Within PET-OMat-S (machine-learned potential), a neutral native Sc interstitial (Sc_i) in tetragonal Sc4GeSe3 (I4/mmm) (32-atom supercell, referenced to the pure elements) is found to have a formation energy of 4.09 eV.
Within PBEsol, NaCl-type thorium mononitride is found to have a formation energy of -1.69 eV per atom. Measurements on it find a formation enthalpy of -379 kJ/mol (298.15 K, derived from the decomposition pressure of Th3N4).
A Cd-on-Sn substitution (Cd_Sn) (site 1 of 2) in tetragonal Pd12AgSn3 (P4/mmm) (site fraction 1/6) was studied in r²SCAN, where its density of states within about 0.4 eV of the Fermi level equals 0.701 states/eV per atom.
A neutral vacant In site (Va_In) (site 1 of 3) in tetragonal Ca2RhIn8 (P4/mmm) (33-atom supercell, referenced to the pure elements) was studied in PET-OMat-S (machine-learned potential), where its formation energy equals 0.70 eV.
Within HISS, a neutral vacant Si site (Va_Si) (next to 4 Co, 2 Ge and 2 Ni) in monoclinic Co2Ni2GeSi3 (Pm) (32 atoms/cell) is found to have a density of states within about 0.4 eV of the Fermi level of 0.194 states/eV per atom.
Within PBEsol, trigonal Nb2WMoC4 (P3m1) is found to have a lowest optical phonon at the zone centre (negative if imaginary) of 108.2 cm⁻¹.
A neutral vacant Se site (Va_Se) (site 2 of 3) in trigonal CdHgSSe (P3m1) (36-atom supercell, referenced to the pure elements) was studied in PBEsol, where its formation energy equals 1.66 eV.
A Zn-on-Ti substitution (Zn_Ti) in anatase titanium dioxide (site fraction 1/10) was studied in PBEsol, where its net spin moment of the cell equals 2 μB and its largest spin moment on one atom equals 0.145 μB.
Within PBEsol, tetragonal FeNiZn2 (P4mm) is found to have a density of states within about 0.4 eV of the Fermi level of 0.558 states/eV per atom, a spin polarisation near the Fermi level of -15.76 % and a largest spin moment on one atom of 2.354 μB.
the (001) monoclinic PtGeSb surface (P21/c) (slab thickness = 8.8 Å) was studied in LDA, where its work function equals 4.83 eV.
the (110) tetragonal Na5BrI4 surface (I4/mmm) (slab thickness = 12.7 Å) was studied in optPBE-vdW, where its ionization energy equals 6.19 eV.
Within MS1, cubic Fr2KFeF6 (Fm-3m) is found to have a largest spin moment on one atom of 4.273 μB.